First-principles data

We ran PBEsol, at 300 K with vibrations, on the crystal relaxed again in that on sperrylite (PtAs₂) and found that its cell volume per atom is 18.0 Å3/atom. As measured, PtAs2 (Pa-3) has a volume of 17.70 Å³/atom (diffraction).
When Y₂Fe₁₄B in P4₂/mnm, tetragonal is calculated with r2SCAN+D4, the a-axis lattice constant is 8.709 Å and the unit-cell parameter c is 11.954 Å. Experiment gives Y2Fe14B (P42/mnm) a = 8.76, c = 12.03 Å.
When NdB4 in P4/mbm is calculated with DFT-r2SCAN, the cell volume per atom is 10.8 Å3/atom. As measured, it has a volume of 10.56 Å³/atom (diffraction).
When CeB₆ in Pm3̄m, cubic is calculated with vdW-DF-cx, the K0 is 174 GPa. In experiments on it, the bulk modulus is 166 GPa (simple cubic hexaboride, 300 K, x-ray diffraction under pressure).
We ran r2SCAN+D3 on rock-salt NaF and found that its orientation-averaged shear modulus G is 37.3 GPa, its tensile modulus (isotropic) is 92.0 GPa, its aggregate Poisson's ratio is 0.234, its elastic modulus C11 is 130 GPa, its elastic modulus C12 is 21.8 GPa and its elastic modulus C13 is 21.8 GPa. Measurements on NaF (Fm-3m) find a shear modulus of 31 GPa (cubic, polycrystal, 293 K), a Young's modulus of 77 GPa (cubic, polycrystal, 293 K), a Poisson's ratio of 0.24 (cubic, 293 K, polycrystal average from single-crystal data), a C11 of 96.3 GPa (300 K) and a C12 of 23.8 GPa.
When skutterudite CoSb₃ (structure from r2SCAN relaxation) is calculated with HISS, the calculated E_gap is 0.88 eV. In the lab, it shows a band gap of 0.04 eV (skutterudite, p-type, low-temperature quantum oscillations, Shubnikov-de Haas).
We ran revPBE on Heusler Pd₂HfGa and found that its E_form is -0.70 eV/atom.
When Cs₂Sb in Pnma, orthorhombic is calculated with DFT-HSE06 (remark: it relaxed far from the starting structure), the E_form is -0.47 eV/atom.